Calculated properties

trigonal MoSSe (space group #164) / optB88-vdW / volume per atom: 20.0 Å3/atom
Au2SiP2 (space group Cmcm) / PET-OMat-S (machine-learned potential) / volume per atom: 20.0 Å3/atom
monoclinic Cr3Se4 / PET-OMat-S (machine-learned potential) / volume per atom: 20.1 Å3/atom
trigonal AlIn5N6 (space group #157) / MACE-MPA-0+D3(BJ) (machine-learned potential) / volume per atom: 14.7 Å3/atom
monoclinic Mo2S3Se (space group #12) / PBE+D3(BJ) / volume per atom: 17.9 Å3/atom
Hf2TiSi3O12 (space group P2) / PBEsol / volume per atom: 15.6 Å3/atom
tetragonal AlGaSb2 (space group #115) / PBEsol / volume per atom: 29.0 Å3/atom
zinc-blende SiGe / PBE / volume per atom: 21.9 Å3/atom
CuPt-ordered Ga2PAs / r2SCAN / volume per atom: 21.7 Å3/atom
monoclinic InGa4As3Sb2 (space group #8) / PBEsol / volume per atom: 26.1 Å3/atom
tetragonal Ga2AlP2As (space group #119) / CHGNet 0.3.0 (machine-learned potential) / volume per atom: 21.7 Å3/atom
MgS (space group P63mc) / MACE-MPA-0+D3(BJ) (machine-learned potential) / volume per atom: 22.4 Å3/atom [measured: MgS (Fm-3m): volume 17.61 Å³/atom (diffraction)]